First-principles data

Ru3Ir5 (Amm2), (001) biaxial strain, ε = +2.4% by DFT-PBEsol => strain energy per atom 33.70 meV atom⁻¹, avg. in-plane stress (+ = tension) 15.90 GPa
CdZnS2 (P3m1), -3.6% uniaxial strain along [0001], other dimensions held by HSE06@PBE => computed band-gap energy 2.64 eV
CsBa2AsCl2 (P-6m2), +0.75% uniaxial strain along [11-20] by DFT-PBE => lowest zone-centre optic mode frequency (negative when imaginary) 23.40 cm⁻¹
ordered Rb0.5Li0.5SrCl3 (P4/mmm), at a pressure of 3 GPa by DFT-HSE06 => computed band-gap energy 5.33 eV
CsAgO (I4/mmm), (001) biaxial strain, ε = -2% by DFT-PBE => strain energy per atom 3.114 meV atom⁻¹, avg. in-plane stress (+ = tension) -0.917 GPa
wurtzite CdS (P63mc) by Stillinger-Weber (force field) (remark: without LO-TO splitting) => highest-frequency Γ mode without LO–TO splitting 383 cm⁻¹; vs measured: CdS (F-43m): highest zone-centre phonon = 246 cm⁻¹ (film, 4.1 nm, 100 K, in situ resonant Raman)
ordered SnS0.25Se0.5Te0.25 (Pmm2), (001) biaxial strain, ε = -1% by LAK => computed band-gap energy 0.00 eV
ordered CdSe0.25Te0.75 (R3m), at a pressure of 2 GPa by DFT-PBE => relative change in volume ΔV/V0 -4.710 %